DFT results

Within r²SCAN, a (110)-oriented surface of Ir3Se2Te4 (#12) (thickness t = 3.9 Å) is found to have a work function of 4.79 eV.
Neutral Ta on the Ge site (next to 1 Ge, 3 Hf and 5 Ta) in Ta3Hf2Ge4 (#14) (36-atom supercell, elemental reference states) was studied in GGA-PBEsol, where its defect formation energy equals 3.40 eV.
Cr2MnS4 (#2) was studied in LDA, where its largest spin moment on one atom equals 3.473 μB. As measured, Cr2MnS4 (Fd-3m) has an ordered moment of 4.7 μB (powder, for Mn, 4.2 K, neutron diffraction).
A substitutional In impurity at the Ta site (site 1 of 2) in 4H(b)-TaSe2 (substitution level 1/16) was studied in BEEF-vdW (remark: doubtful: the cells may differ in a second way, such as a distortion that only some of them made, so their differences needn't come from the stated change), where its substitution energy equals 2.16 eV.
A (100)-oriented surface of Au3Pt (#139) (thickness t = 10.3 Å) was studied in GGA-PBEsol, where its work function equals 5.43 eV.
La substituting for Sc in ScMn2Ga4 (I4/mmm) (1 in 4) was studied in GGA-PBEsol, where its lattice constant a equals 6.402 Å, its lattice constant c equals 5.148 Å, its mean distance from the doped site to its 4 nearest neighbours equals 2.846 Å and its change in volume per atom equals 3.476 %.
A (110)-oriented surface of PtSnO4 (#109) (thickness t = 11.6 Å) was studied in r²SCAN, where its ionization potential equals 6.99 eV.
Within GGA-PBEsol, Zn3Se2Te (F222) is found to have a shear modulus (Hill average) of 26.44 GPa, a Young's modulus (Hill average) of 69.10 GPa, a Poisson's ratio (Hill average) of 0.307, a longitudinal speed of sound in a polycrystal of 4.149 km/s, a transverse speed of sound in a polycrystal of 2.190 km/s and an elastic Debye temperature of 252.1 K.
Pb2KRbSb2 (#8) was studied in HSE06, where its volume equals 39.8 Å³ per atom.
Neutral Ge on the Al site in Al3NiY3Ge2 (#157) (supercell of 27 atoms) was studied in MS-B86bl, where its density of states within about 0.4 eV of the Fermi level equals 0.422 states/eV per atom.
Within HSE06+D3(BJ), a substitutional W impurity at the vanadium site in VNbS5 (#11) (substitution level 1/4) is found to have a density of states within about 0.4 eV of the Fermi level of 0.127 states/eV per atom, a spin polarisation near the Fermi level of 3.64 %, a net spin moment of the cell of 2.208 μB and a largest spin moment on one atom of 1.618 μB.
Within HSE06, a substitutional Mo impurity at the Zn site in Zn2SiO4-II (substitution level 1/16) is found to have a substitution energy of 3.41 eV.
A neutral Xe interstitial in BaMgAgGa (R3m) (32-atom cell, from the pure elements) was studied in r²SCAN, where its defect formation energy equals 3.32 eV.
CdTa5S12 (#189) (small pair separation) was studied in r2SCAN+D3(BJ), where its lattice constant a equals 5.857 Å, its lattice constant c equals 23.89 Å and its shortest distance between the two Cd atoms equals 3.382 Å.
Within GGA-PBEsol, RhIn2 (Fm-3m) is found to have an elastic constant C44 of 31.98 GPa, a Poisson's ratio (Hill average) of 0.367, a longitudinal speed of sound in a polycrystal of 4.121 km/s, a transverse speed of sound in a polycrystal of 1.890 km/s and an elastic Debye temperature of 231.2 K.
A (11-20) surface slab of GdB2 (approx. thickness 8 Å, Hf instead of the outermost Gd) was studied in HISS, where its density of states within about 0.2 eV of the Fermi level equals 0.380 states/eV per atom, its spin polarisation near the Fermi level equals -7.36 % and its largest spin moment on one atom equals 7.102 μB.
A substitutional Sn impurity at the Ga site (next to 1 As, 2 P and 1 Sb) in Ga3PAsSb (#31) (substitution level 1/12) was studied in GGA-PBEsol (remark: doubtful), where its substitution energy equals 1.06 eV.
Within PET-OMat-S (machine-learned potential), the (001) surface of PtNi2 (I41/amd) (16.5 Å film) is found to have a surface energy of 1.99 J/m².
Within HSE06, a neutral vacant As site (3-fold site) in InMgCsAs2 (#12) (30-atom supercell, elemental reference states) (remark: doubtful: it includes the strain energy of another functional's geometry) is found to have a defect formation energy of 2.11 eV.
Within rev-vdW-DF2, a sheet of ZrS3 is found to have an ionization potential of 6.04 eV.
Ti4SnN2O (P-6m2) was studied in HSE06, where its computed band gap equals 0.00 eV.
The (010) surface of TiRh6Al5 (Cmmm) (12.6 Å film) was studied in LDA, where its density of states within about 0.2 eV of the Fermi level equals 0.405 states/eV per atom.
A (100)-oriented surface of HgCd2S3 (#36) (thickness t = 6.2 Å) was studied in N12, where its computed band gap equals 1.79 eV.
Within GGA-PBEsol, the (110) surface of Pd2InGa (P4/mmm) (6.5 Å film) is found to have a surface energy of 1.06 J/m².